First-principles data

Zr₃₀N₃₆Cl (Cm, monoclinic) (ISPIN = 1) was studied in DFT-r2SCAN, where its mass density equals 6.28 g/cm3, its energy of cohesion equals 6.92 eV/atom and its electronic density of states at the Fermi level N(EF) equals 0.201 per eV per atom.

ZnAlSbTe (Pmm2, orthorhombic) was studied in DFT-r2SCAN, where its mass density equals 4.88 g/cm3, its E_hull (compound itself excluded from the hull) equals 45 meV per atom and its energy of cohesion equals 2.84 eV/atom.

matlockite-type BaBrF was studied in r2SCAN+rVV10, where its compression modulus equals 45 GPa. As measured, it has a bulk modulus of 42 GPa (powder, high-pressure X-ray diffraction).

Within DFT-r2SCAN, Ag₂In₂Se₃S (C2, monoclinic) is found to have a modulus of rigidity (G) of 14 GPa and a modulus of elasticity of 38 GPa.

Within DFT-r2SCAN, Y₂TiN₃ (I4/mmm, tetragonal) is found to have a compression modulus of 181 GPa.

Within DFT-r2SCAN, Fe4Al3 (P1) is found to have a transport spin polarization (negative if minority spins dominate) of 0.00 %, a min. plasma freq. over all directions of 1.15 eV, a largest plasma energy ħω_p along any direction of 1.62 eV, a product of bulk resistivity and electron mean free path of 35.6 10⁻¹⁶ Ω m², a ρ × λ (best axis) of 29.7 10⁻¹⁶ Ω m² and a ρ × λ (worst-case axis) of 51.3 10⁻¹⁶ Ω m².

Within DFT-r2SCAN, Sc2In2N (R-3m) is found to have a modulus of rigidity (G) of 40 GPa and a modulus of elasticity of 105 GPa.

Sc₃SbS (C2/c, monoclinic) was studied in r2SCAN+rVV10, where its equilibrium crystal shape (ECS) elongation equals 1.09, its flatness of the Wulff construction equals 1.03, its fraction of the Wulff shape covered by the predominant {hkl} family equals 30 %, its ⟨γ⟩_Wulff equals 1.08 J/m^2, its formation energy of a 5 nm nanoparticle equals -1.104 eV/atom and its sphericity Ψ of the equilibrium particle shape equals 0.92.

Hf2In (I4/mcm) was studied in r2SCAN+rVV10, where its modulus of rigidity (G) equals 52 GPa and its modulus of elasticity equals 136 GPa.

Zr₂N (Pmmn, orthorhombic) was studied in DFT-r2SCAN, where its mass density equals 6.66 g/cm3, its E_hull (compound itself excluded from the hull) equals 82 meV per atom, its energy of cohesion equals 6.69 eV/atom and its electronic density of states at the Fermi level N(EF) equals 0.69 per eV per atom.

Na₂Cu(C₃H₂O₃N₃)₄·6H₂O (P1̄, triclinic) was studied in r2SCAN+rVV10, with faces that a learned potential relaxed and DFT didn't, where its formation energy of a 5 nm nanoparticle from MLIP-relaxed slabs (no DFT relaxation) equals -0.840 eV/atom.

Within r2SCAN+rVV10, α-TiNI (Pmmn, orthorhombic) is found to have a mass density of 5.02 g/cm3, an E_hull (compound itself excluded from the hull) of -1 meV per atom and an energy of cohesion of 5.11 eV/atom.

Feᵢ in CuGe₁₂Si₁₆P₃ (P1, triclinic) was studied in the study of a defect in HSE06 (with r2SCAN's lattice and size correction), where its HSE06 donor ionization energy equals 0.29 eV and its deepest defect transition level measured from the nearer of the VBM and CBM (HSE06) equals 0.29 eV.

Within DFT-r2SCAN, YZr₂Sn (Cmcm, orthorhombic) is found to have a mean E_vac for a set of vacancies of 2.60 eV.

SbSiTe₃ (R3̄, rhombohedral) was studied in DD-RSH-CAM with spin-orbit coupling, where its calculated energy band gap equals 0.7 eV. In the lab, it shows a band gap of 0.6 eV (powder, optical absorption edge).

ThTa₂O₇ (C2/m, monoclinic) was studied in DFT-r2SCAN, where its modulus of rigidity (G) equals 59 GPa and its modulus of elasticity equals 161 GPa.

A dilute Ge solute in CoNi7Si8 (P-1) was studied in DFT-r2SCAN, where its solution enthalpy ΔH_sol of germanium equals 0.21 eV, its heat of solution of germanium at its solubility limit equals 0.21 eV and its Ge-induced volume change per dopant atom equals 2.6 Å^3.

InSbSe₃ (R3m, rhombohedral) was studied in rev-vdW-DF2, where its formation energy per atom equals -0.4 eV/atom.

Within r2SCAN+D4, the (111̄) surface plane of AgHgBr₃ (C2/m, monoclinic) (remark: perhaps lowered by a distortion) is found to have a surface formation energy of 0.2 J/m^2.

Within DFT-r2SCAN, interstitial H in NdNi4Al (Cmmm) (remark: 4f moments left out) is found to have a H binding energy (one added atom) of 0.27 eV, a ΔV_rel(H_i) of 3.1 Å^3 and a difference in total cell magnetic moment (with minus without one interstitial H atom) of 0.00 μB.

Within DFT-PBEsol, the (112) surface plane of YZrRu₂ (P4/mmm, tetragonal) is found to have a surface formation energy of 2.1 J/m^2.

CaAl₂SiN₄ (I4̄2m, tetragonal) was studied in DFT-HSE06, where its calculated minimum direct energy gap equals 4.89 eV, its mass density equals 3.33 g/cm3 and its E_hull (compound itself excluded from the hull) equals 173 meV per atom.

Within r2SCAN+rVV10, Sr₃LaZnRuO₈ (Amm2, orthorhombic) is found to have a formation energy per atom of -2.6 eV/atom.

Zn16Ga8PO16N7 (Pm) (gap: own, wavelength: 589, thickness: 500) was studied in DFT-r2SCAN, where its calculated optical absorption edge minus bandgap equals 0.10 eV, its calculated Kane energy parameter of the lowest vertical band-to-band transition equals 0.57 eV, its 589 nm refractive index equals 2.21 and its birefringence (λ = 589 nm) equals 0.046.